DFT results

When Cd2TiSnO6 [R3] (+1.6% biaxial strain in the (0001) plane) is calculated with HSEsol, the calculated band-gap energy is 3.51 eV.

When B3NPAs [Cm] (at 5 GPa) is calculated with GGA-PBEsol, the calculated band-gap energy is 0.00 eV.

We ran rSCAN on monoclinic LiFeS2 [No. 12] and found that its calculated band-gap energy is 0.00 eV.

When monoclinic HfPtS4 [No. 10] (biaxial ε_∥ = -2.4%, (100) plane) is calculated with HSE06@PBE, the calculated band-gap energy is 1.20 eV.

We ran HSE03 on monoclinic ordered CuCl0.25I0.75 [No. 8] (applied [001]–[010] shear of +5.4%) and found that its calculated band-gap energy is 2.03 eV.

When rhombohedral Li4TaBiNb2O12 [No. 146] (-1.5% uniaxial deformation along [0001]) is calculated with rev-vdW-DF2, the calculated band-gap energy is 2.11 eV.

When Ti2TaVC4 [C2/m] (-3% biaxial strain in the (001) plane) is calculated with GGA-PBEsol, the calculated band-gap energy is 0.00 eV.

We ran HSE on rhombohedral ordered Zn0.5Hg0.5S0.5Se0.5 [No. 160] and found that its calculated band-gap energy is 1.28 eV.

When rock-salt PbSe [Fm-3m] (+1% biaxial strain in the (001) plane) is calculated with GW (G0W0@LDA), the calculated band-gap energy is 0.51 eV. In the lab, unstrained PbSe (NaCl type, Fm-3m) shows a band gap of 0.26 eV (at L).

We ran RPBE on orthorhombic MnFeCoPt [No. 25] and found that its calculated band-gap energy is 0.00 eV.

When trigonal ordered Zr0.5Ti0.5S2 [No. 164] is calculated with LAK, the calculated band-gap energy is 0.48 eV.

When tetragonal ordered Ta0.5Nb0.5Se4 [No. 89] (biaxially strained by +2.4% in the (001) plane, cell otherwise fixed) is calculated with SCAN, the calculated band-gap energy is 0.00 eV.

We ran HSE06@PBE on rhombohedral PbHgTe2 [No. 160] (biaxial ε_∥ = +3.6%, (0001) plane) and found that its calculated band-gap energy is 0.59 eV.

When a sheet of CdSe is calculated with HSE, the calculated band-gap energy is 2.19 eV.

We ran GGA-PBE on corundum-type In2O3 [R-3c] (+2% biaxial strain in the (11-20) plane) and found that its calculated band-gap energy is 1.06 eV. Measurements on unstrained In2O3 (corundum type, R-3c) find a band gap of 3.0 eV (approximate).

When vacancy-ordered double perovskite cesium hexaiodoplatinate(IV) (biaxial ε_∥ = -1.2%, (001) plane) is calculated with r²SCAN, the calculated band-gap energy is 0.64 eV. In experiments on unstrained Cs2PtI6 (Fm-3m), the band gap is 1.3 eV (powder, experimental gap).

We ran DFT-LDA on trigonal Mg2ZnO3 [No. 164] (biaxial ε_∥ = +0.75%, (0001) plane) and found that its calculated band-gap energy is 3.08 eV.

When monoclinic Sb4As3I3 [No. 12] (biaxial ε_∥ = -2%, (001) plane) is calculated with PBE+D3(BJ), the calculated band-gap energy is 0.00 eV.

We ran GW (G0W0@PBE) on trigonal Hf2ZrSSe5 [No. 156] (biaxial ε_∥ = +1.6%, (0001) plane) and found that its calculated band-gap energy is 1.08 eV.

When Al4P3As [Cm] (-3.6% uniaxial strain along [010], other dimensions held) is calculated with GGA-PBEsol, the calculated band-gap energy is 0.99 eV.

When tetragonal RhNiAs [No. 129] is calculated with GGA-PBE, the calculated band-gap energy is 0.00 eV.

We ran PBE+D3(BJ) on AsPN2Cl4 [Cm] and found that its calculated band-gap energy is 2.90 eV.

When AlP [F-43m] (on the lattice of AlAs) is calculated with PBE0@PBE, the calculated band-gap energy is 3.16 eV. Experimentally, unstrained AlP (F-43m) has a band gap of 2.42 eV (298 K).

When tetragonal Pb2SnTiO6 [No. 123] is calculated with GGA-PBE, the calculated band-gap energy is 1.72 eV.

We ran AM05 on Heusler TiFe2Sn [No. 225] (biaxial ε_∥ = -0.8%, (001) plane) and found that its calculated band-gap energy is 0.00 eV.

We ran GGA-PBEsol on orthorhombic gallium orthotantalate (GaTaO4) [No. 26] and found that its calculated band-gap energy is 2.91 eV. Experimentally, GaTaO4 (P2/c) has a band gap of 4.61 eV (powder, diffuse reflectance).

When trigonal GaAl2N3 [No. 156] (biaxial ε_∥ = -3%, (0001) plane) is calculated with PBE0@PBE, the calculated band-gap energy is 4.81 eV. When GaAl2N3 (alloy, P63mc) is measured, the band gap is 4.87 eV (film, optical transmittance and reflectance).

When rhombohedral TiSiC2 [No. 160] is calculated with PW91, the calculated band-gap energy is 1.29 eV.

When triclinic BaPb2As2O8 [No. 1] (biaxial ε_∥ = -2%, (010) plane) is calculated with RPBE, the calculated band-gap energy is 3.42 eV.

When monoclinic ordered In0.75Al0.25N [No. 6] (-0.75% uniaxial deformation along [010]) is calculated with HSE06@PBE, the calculated band-gap energy is 1.22 eV.

When orthorhombic cadmium dichloride (CdCl2) [No. 58] is calculated with PW91, the calculated band-gap energy is 2.55 eV. Experiment gives CdCl2 (phase not stated) a band gap of 6.7 eV (35 K, approximate, onset of interband transition above exciton peak, reflectance).

We ran GGA-PBEsol on orthorhombic Sn3S2Se [No. 71] (biaxial ε_∥ = -1%, (100) plane) and found that its calculated band-gap energy is 0.00 eV.